At the r2SCAN meta-GGA level, Sr18PdTi6Ge2O36 (Fmmm) (remark: without LO-TO splitting) shows a highest zone-center phonon of 815 cm-1. At the r2SCAN meta-GGA level, Gd2ZrO5 (Cmcm) (remark: without LO-TO splitting) shows a highest zone-center phonon of 689 cm-1. At the r2SCAN+rVV10 level, rhombohedral perovskite CsGeI3 (remark: without LO-TO splitting) shows a highest zone-center phonon of 133 cm-1. According to HSE06 hybrid DFT, BaWO3F2 (Pmmn) (remark: without LO-TO splitting) has a highest zone-center phonon of 993 cm-1. At the HSE06+D3 level, zinc-blende InP (F-43m) (remark: without LO-TO splitting) shows a highest zone-center phonon of 315 cm-1. As measured, InP (F-43m) has a highest zone-centre phonon of 306.9 cm⁻¹ (zinc blende (B3), confocal micro-Raman). According to r2SCAN meta-GGA, Mg5ZrTa2N8 (P-1) (remark: without LO-TO splitting) has a highest zone-center phonon of 768 cm-1. According to r2SCAN meta-GGA, TiSnO4 (Cmmm) (remark: without LO-TO splitting) has a highest zone-center phonon of 785 cm-1. At the r2SCAN meta-GGA level, LiCaMgAlS4 (Pc) (remark: without LO-TO splitting) shows a highest zone-center phonon of 461 cm-1. At the r2SCANh level, Na2BiTi2TaO3F12 (Cc) (remark: without LO-TO splitting) shows a highest zone-center phonon of 955 cm-1. At the r2SCAN meta-GGA level, LiYMgMoN4 (Pc) (remark: without LO-TO splitting) shows a highest zone-center phonon of 865 cm-1. At the r2SCAN0 level, Cs2HfF6 (P-3m1) (remark: without LO-TO splitting) shows a highest zone-center phonon of 595 cm-1. According to HSE06 hybrid DFT, rutile (TiO2) (remark: without LO-TO splitting) has a highest zone-center phonon of 828 cm-1. When it is measured, the highest zone-centre phonon is 826 cm⁻¹ (rutile, single crystal, B2g mode).